DFT results

1. BiAuO3 in Pbcm, #57, (1 0 0) face: r2SCAN surface energy 0.44 J/m2
2. Ba2PtZn in R3m, #160, (0001) face: RPA, on RPBE's structures adsorption energy of H in the RPA -0.46 eV
3. Ti4C3Cl in P6_3/mmc, #194: r2SCAN magnetic moment 0.00 μB/atom
4. Sc5AsS4 in Immm, #71: r2SCAN+rVV10 volume 18.1 Å³/atom
5. MgHfTa2O8 in C2/c, #15: HSE06, of the electrons alone, at long wavelengths birefringence 0.083, refractive index 2.028
6. La4Os12Ir3As49 in R3, #146: r2SCAN shear modulus 90 GPa, Young's modulus 223 GPa
7. BiO2 in C2/c: r2SCAN+rVV10 volume 14.0 Å³/atom [experiment: volume 13.98 Å³/atom (diffraction)]
8. Ga5AlO9 in P-3: r2SCAN+rVV10 formation energy -2.34 eV/atom
9. Cr7Nb5O24 in Cmm2, #35, (1 0 0) face: r2SCAN surface energy 0.92 J/m2
10. Ca4Mg3Ag2Cd3As8 in P3m1: r2SCAN formation energy -0.80 eV/atom
11. SbTe3 in P-3m1, #164, (0001) face: r2SCAN+rVV10 work function 5.19 eV
12. ZnGa2GeN4 in Pmn2_1, #31, lithium atom occupying a zinc lattice site: r2SCAN, against HSE06's band edges defect's acceptor level, above the valence-band top 0.44 eV, defect's deepest level, from the nearer band edge 0.44 eV
13. Mg2GeSeBrCl3 in P-3m1: r2SCAN shear modulus 10 GPa, Young's modulus 24 GPa
14. ScNbRu2 in F-43m, #216, (1 0 0) face: r2SCAN surface energy 1.43 J/m2
15. SrLa2Sc2Al2SiO12 in I4_1/acd, #142: HSE06 volume 12.7 Å³/atom
16. ZnSc4Ga2GeS12 in P2_1, #4: HSE06 theoretical band gap 2.74 eV